{"formula": "ordered Hf0.5Zr0.5N", "sg": "#123", "xc": "vdW-DF", "elastic constant C13 [GPa]": 104.6, "elastic constant C33 [GPa]": 500.0, "elastic constant C44 [GPa]": 109.3, "Poisson's ratio (Hill average)": 0.253, "longitudinal speed of sound in a polycrystal [km/s]": 6.481, "transverse speed of sound in a polycrystal [km/s]": 3.725}
{"formula": "ordered In0.5Ga0.5S0.5Se0.5", "sg": "#187", "xc": "PBE+D3(BJ)", "elastic constant C13 [GPa]": 12.06, "elastic constant C33 [GPa]": 39.07, "elastic constant C44 [GPa]": 9.01, "Poisson's ratio (Hill average)": 0.267}
{"formula": "LuO3Sc", "sg": "#156", "xc": "PBEsol", "elastic constant C13 [GPa]": 117.4, "elastic constant C33 [GPa]": 202.6, "elastic constant C44 [GPa]": 93.77, "Poisson's ratio (Hill average)": 0.392, "longitudinal speed of sound in a polycrystal [km/s]": 5.394, "transverse speed of sound in a polycrystal [km/s]": 2.269}
{"formula": "ordered InSe0.5S0.5", "sg": "#160", "xc": "PBE+D3(BJ)", "elastic constant C13 [GPa]": 13.28, "elastic constant C33 [GPa]": 35.28, "elastic constant C44 [GPa]": 10.89}
{"formula": "Al3PAs2", "sg": "I-4m2", "case": "on the lattice of Ga3PAs2", "xc": "PBE", "elastic constant C13 [GPa]": 51.23, "elastic constant C33 [GPa]": 108.5, "elastic constant C44 [GPa]": 53.75, "Poisson's ratio (Hill average)": 0.251, "longitudinal speed of sound in a polycrystal [km/s]": 6.306, "transverse speed of sound in a polycrystal [km/s]": 3.634}
{"formula": "CsLiS", "sg": "#194", "xc": "PBE", "elastic constant C13 [GPa]": 11.03, "elastic constant C33 [GPa]": 47.23, "elastic constant C44 [GPa]": 14.00, "Poisson's ratio (Hill average)": 0.224, "longitudinal speed of sound in a polycrystal [km/s]": 3.650, "transverse speed of sound in a polycrystal [km/s]": 2.177}
{"formula": "In4SeS3", "sg": "P3m1", "xc": "PBE+D3(BJ)", "elastic constant C13 [GPa]": 13.18, "elastic constant C33 [GPa]": 37.82, "elastic constant C44 [GPa]": 9.56, "Poisson's ratio (Hill average)": 0.272}
{"formula": "AlGa2P3", "sg": "#156", "case": "using the Ga2AlAs3 cell parameters", "xc": "PBEsol", "elastic constant C13 [GPa]": 11.98, "elastic constant C33 [GPa]": 120.4, "elastic constant C44 [GPa]": 40.72}
{"formula": "NaZnP", "sg": "P63mc", "xc": "PBEsol", "elastic constant C13 [GPa]": 6.33, "elastic constant C33 [GPa]": 55.84, "elastic constant C44 [GPa]": 3.69, "Poisson's ratio (Hill average)": 0.312}
{"formula": "ScYN2", "sg": "P3m1", "xc": "PBE", "elastic constant C13 [GPa]": 92.53, "elastic constant C33 [GPa]": 170.8, "elastic constant C44 [GPa]": 101.7}
{"formula": "TiSi4C5", "sg": "I-4m2", "xc": "PBE", "elastic constant C13 [GPa]": 127.8, "elastic constant C33 [GPa]": 345.7, "elastic constant C44 [GPa]": 91.94, "Poisson's ratio (Hill average)": 0.269, "longitudinal speed of sound in a polycrystal [km/s]": 10.18, "transverse speed of sound in a polycrystal [km/s]": 5.727}
{"formula": "InAl3O6", "sg": "R3", "xc": "r2SCAN", "elastic constant C13 [GPa]": 113.8, "elastic constant C33 [GPa]": 382.3, "elastic constant C44 [GPa]": 110.5, "Poisson's ratio (Hill average)": 0.268, "longitudinal speed of sound in a polycrystal [km/s]": 8.716, "transverse speed of sound in a polycrystal [km/s]": 4.909}
{"formula": "Li2TaNbO6", "sg": "R-3", "xc": "PBE", "elastic constant C13 [GPa]": 97.88, "elastic constant C33 [GPa]": 275.6, "elastic constant C44 [GPa]": 110.9, "Poisson's ratio (Hill average)": 0.220, "longitudinal speed of sound in a polycrystal [km/s]": 6.841, "transverse speed of sound in a polycrystal [km/s]": 4.097}
{"formula": "InLiSe", "sg": "#123", "xc": "PBEsol", "elastic constant C13 [GPa]": -1.09, "elastic constant C33 [GPa]": 134.6, "elastic constant C44 [GPa]": 5.33}
{"formula": "zirconium ditelluride", "sg": "#164", "xc": "LDA", "elastic constant C13 [GPa]": 16.02, "elastic constant C33 [GPa]": 53.18, "elastic constant C44 [GPa]": 19.81, "Poisson's ratio (Hill average)": 0.217}
{"formula": "CoMnNi6", "sg": "#123", "xc": "PBEsol", "elastic constant C13 [GPa]": 170.1, "elastic constant C33 [GPa]": 301.6, "elastic constant C44 [GPa]": 145.0, "largest spin moment on one atom [μB]": 3.224, "Poisson's ratio (Hill average)": 0.288, "longitudinal speed of sound in a polycrystal [km/s]": 6.246}
{"formula": "Al2O6SrZr", "sg": "#123", "xc": "PBE", "elastic constant C13 [GPa]": 106.4, "elastic constant C33 [GPa]": 345.9, "elastic constant C44 [GPa]": 142.1, "Poisson's ratio (Hill average)": 0.221, "longitudinal speed of sound in a polycrystal [km/s]": 8.324, "transverse speed of sound in a polycrystal [km/s]": 4.984}
{"formula": "hcp ruthenium metal", "xc": "PBEsol", "remark": "doubtful", "elastic constant C13 [GPa]": 187.8, "lab value": "C13 = 168.2 GPa (hcp)"}
{"formula": "InNaO", "sg": "#123", "xc": "LDA", "elastic constant C13 [GPa]": 30.32, "elastic constant C33 [GPa]": 279.1, "elastic constant C44 [GPa]": 39.34, "Poisson's ratio (Hill average)": 0.229, "longitudinal speed of sound in a polycrystal [km/s]": 4.776, "transverse speed of sound in a polycrystal [km/s]": 2.832}
{"formula": "C2SiTi", "sg": "#156", "xc": "PBE", "elastic constant C13 [GPa]": 102.0, "elastic constant C33 [GPa]": 351.6, "elastic constant C44 [GPa]": 48.01, "Poisson's ratio (Hill average)": 0.303, "longitudinal speed of sound in a polycrystal [km/s]": 9.104, "transverse speed of sound in a polycrystal [km/s]": 4.835}
{"formula": "ordered Sc0.5Ga0.5N", "sg": "#156", "case": "at 5 GPa", "xc": "PBEsol", "elastic constant C13 [GPa]": 141.3, "elastic constant C33 [GPa]": 197.3, "elastic constant C44 [GPa]": 53.69, "Poisson's ratio (Hill average)": 0.356, "longitudinal speed of sound in a polycrystal [km/s]": 7.234, "transverse speed of sound in a polycrystal [km/s]": 3.421}
{"formula": "CPZr2", "sg": "#123", "xc": "PBEsol", "elastic constant C13 [GPa]": 56.90, "elastic constant C33 [GPa]": 432.4, "elastic constant C44 [GPa]": 86.72, "Poisson's ratio (Hill average)": 0.227, "longitudinal speed of sound in a polycrystal [km/s]": 7.471, "transverse speed of sound in a polycrystal [km/s]": 4.441}
{"formula": "Al3AsP2", "sg": "#156", "xc": "PBEsol", "elastic constant C13 [GPa]": 43.66, "elastic constant C33 [GPa]": 157.6, "elastic constant C44 [GPa]": 38.34, "Poisson's ratio (Hill average)": 0.274, "Vickers hardness (empirical estimate) [GPa]": 6.583, "longitudinal speed of sound in a polycrystal [km/s]": 7.021}
{"formula": "CoMoRu2", "sg": "#123", "case": "using the NbRu2Co cell parameters", "xc": "PBE", "elastic constant C13 [GPa]": 181.8, "elastic constant C33 [GPa]": 357.9, "elastic constant C44 [GPa]": 178.1, "largest spin moment on one atom [μB]": 0.000, "Poisson's ratio (Hill average)": 0.255, "longitudinal speed of sound in a polycrystal [km/s]": 6.338}
{"formula": "rutile vanadium dioxide", "sg": "#136", "xc": "r2SCAN", "elastic constant C13 [GPa]": 152.6, "elastic constant C33 [GPa]": 486.2, "elastic constant C44 [GPa]": 131.1, "largest spin moment on one atom [μB]": 0.888, "Poisson's ratio (Hill average)": 0.285}
{"formula": "ordered Ga0.5Al0.5As0.5Sb0.5", "sg": "#156", "xc": "LDA", "elastic constant C13 [GPa]": 28.53, "elastic constant C33 [GPa]": 137.1, "elastic constant C44 [GPa]": 29.64}
{"formula": "Ta2Cu", "sg": "P4/mmm", "xc": "PBEsol", "elastic constant C13 [GPa]": 136.3, "elastic constant C33 [GPa]": 254.6, "elastic constant C44 [GPa]": 43.09, "Poisson's ratio (Hill average)": 0.365, "longitudinal speed of sound in a polycrystal [km/s]": 4.285, "transverse speed of sound in a polycrystal [km/s]": 1.976}
{"formula": "chromium mononitride", "sg": "#187", "xc": "PBE", "elastic constant C13 [GPa]": 149.0, "elastic constant C33 [GPa]": 934.3, "elastic constant C44 [GPa]": 169.1, "Poisson's ratio (Hill average)": 0.233, "longitudinal speed of sound in a polycrystal [km/s]": 9.873, "transverse speed of sound in a polycrystal [km/s]": 5.827, "lab value": "CrN (Fm-3m): Poisson's ratio = 0.22 (film)"}
{"formula": "BaCa2S3", "sg": "#164", "xc": "PBEsol", "elastic constant C13 [GPa]": 37.77, "elastic constant C33 [GPa]": 95.56, "elastic constant C44 [GPa]": 43.61}
{"formula": "B2CTe", "sg": "P3m1", "xc": "LDA", "elastic constant C13 [GPa]": 57.88, "elastic constant C33 [GPa]": 54.79, "elastic constant C44 [GPa]": 15.10, "Poisson's ratio (Hill average)": 0.259}
{"formula": "Al2AsSb", "sg": "P-4m2", "xc": "PBEsol", "elastic constant C13 [GPa]": 46.39, "elastic constant C33 [GPa]": 91.85, "elastic constant C44 [GPa]": 42.20, "Poisson's ratio (Hill average)": 0.272, "Vickers hardness (empirical estimate) [GPa]": 5.010, "longitudinal speed of sound in a polycrystal [km/s]": 5.145}
{"formula": "CdMgS3Zn", "sg": "#156", "xc": "PBEsol", "elastic constant C13 [GPa]": 43.80, "elastic constant C33 [GPa]": 110.3, "elastic constant C44 [GPa]": 17.50, "Poisson's ratio (Hill average)": 0.352, "longitudinal speed of sound in a polycrystal [km/s]": 4.983, "transverse speed of sound in a polycrystal [km/s]": 2.379}